DFT results

crystal  space group  system  method  remark  result  observed
CuAu-ordered AlGaN<sub>2</sub>  -  7.5 GPa  DFT-LDA  -  calculated smallest valence-to-conduction band gap at the same k-point 3.083 eV  -
tetragonal Ba<sub>2</sub>H<sub>2</sub>S  No. 139  -  SCAN  -  calculated smallest valence-to-conduction band gap at the same k-point 2.814 eV  -
chalcopyrite CuInTe<sub>2</sub>  -  -  hybrid DFT (HSE06)  -  calculated smallest valence-to-conduction band gap at the same k-point 0.977 eV  band gap 1.06 eV
InGaS2  P21/m  -  DFT (PBEsol)  -  calculated smallest valence-to-conduction band gap at the same k-point 1.234 eV  -
rhombohedral Bi<sub>2</sub>O<sub>4</sub>Sr  No. 166  +4.5% [11-20] uniaxial strain  GW (G₀W₀@HSE06)  -  calculated smallest valence-to-conduction band gap at the same k-point 3.829 eV  -
monoclinic CsSeTl  No. 12  -  TPSSh  -  calculated smallest valence-to-conduction band gap at the same k-point 2.221 eV  -
BaZrO3  R-3c  -  DFT (PBEsol)  -  calculated smallest valence-to-conduction band gap at the same k-point 3.305 eV  BaZrO3 (cubic perovskite, Pm-3m): smallest direct gap 4.89 eV (UV-visible transmittance)
HgP2  Pna21  -  hybrid DFT (HSE06)  -  calculated smallest valence-to-conduction band gap at the same k-point 2.073 eV  -
rhombohedral AsGa<sub>3</sub>InP<sub>3</sub>  No. 160  at the lattice parameters of InGa<sub>3</sub>P<sub>3</sub>Sb  GW (G₀W₀@r2SCAN)  -  calculated smallest valence-to-conduction band gap at the same k-point 0.835 eV  -
monoclinic In<sub>2</sub>SeTe  No. 8  +1% [010] uniaxial strain  HSE06+D3  -  calculated smallest valence-to-conduction band gap at the same k-point 1.573 eV; E<sub>strained</sub> − E<sub>unstrained</sub> 0.444 meV/atom; uniaxial stress (+ tensile, − compressive) 0.431 GPa  -
orthorhombic HfO<sub>4</sub>Sn  No. 65  -  hybrid DFT (HSE06)  -  calculated smallest valence-to-conduction band gap at the same k-point 4.119 eV  -
monoclinic BaNbO<sub>6</sub>ScSr  No. 8  (001)-plane biaxial strain: +1%, cell clamped out of plane  evGW@r2SCAN  -  calculated smallest valence-to-conduction band gap at the same k-point 5.228 eV  -
6H-SiC  P63mc  -  WC  -  calculated smallest valence-to-conduction band gap at the same k-point 3.050 eV  SiC (3C, F-43m): smallest direct gap 6.0 eV (298 K)
trigonal AsGaSSi  No. 156  -  GW (G₀W₀@HSE06)  -  calculated smallest valence-to-conduction band gap at the same k-point 2.557 eV  -
zinc-blende SZn  No. 216  -  hybrid DFT (HSE06)  -  calculated smallest valence-to-conduction band gap at the same k-point 3.233 eV  band gap 3.68 eV (cubic, 298 K)
cubic AuCaSbSr  No. 216  -0.75% [100] uniaxial strain  r2SCAN+rVV10  -  calculated smallest valence-to-conduction band gap at the same k-point 0.751 eV  -
orthorhombic CuSe<sub>2</sub>Y  No. 62  -  hybrid DFT (HSE06)  -  calculated smallest valence-to-conduction band gap at the same k-point 2.287 eV  -
Ga3AlPSb3  Amm2  on the lattice of Ga3AlPAs3  DFT (PBEsol)  doubtful: the gap is so narrow that the bands may be crossed or inverted  calculated smallest valence-to-conduction band gap at the same k-point 0.050 eV  -
orthorhombic O<sub>8</sub>SiTiZr<sub>2</sub>  No. 44  -  hybrid DFT (HSE06)  -  calculated smallest valence-to-conduction band gap at the same k-point 4.004 eV  -
tetragonal CaO<sub>4</sub>Ru  No. 88  biaxial ε<sub>∥</sub> = -1%, (001) plane  r2SCAN0  -  calculated smallest valence-to-conduction band gap at the same k-point 3.389 eV; largest local magnetic moment (spin contribution) 1.190 μ_B  -
orthorhombic BrIS<sub>2</sub>Y<sub>2</sub>  No. 25  -  MVS  -  calculated smallest valence-to-conduction band gap at the same k-point 3.406 eV  -
monoclinic Pb<sub>7</sub>S<sub>2</sub>Se<sub>2</sub>Te<sub>3</sub>  No. 12  -  hybrid DFT (HSE06)  -  calculated smallest valence-to-conduction band gap at the same k-point 0.855 eV; direction-averaged hole mass m<sub>h</sub> (harmonic mean) 0.130 m_0  -
Rb4I3BrF4  Amm2  +1.5% uniaxial strain along [001], other dimensions held  hybrid DFT (HSE06)  -  calculated smallest valence-to-conduction band gap at the same k-point 2.752 eV  -
tetragonal WO3  P4/ncc  -1.5% uniaxial strain along [110]  hybrid DFT (HSE06)  -  calculated smallest valence-to-conduction band gap at the same k-point 2.402 eV; E<sub>strained</sub> − E<sub>unstrained</sub> 2.183 meV/atom; uniaxial stress (+ tensile, − compressive) -3.494 GPa  unstrained WO3 (P21/c): smallest direct gap 3.5 eV (direct optical gap, photoelectrochemical)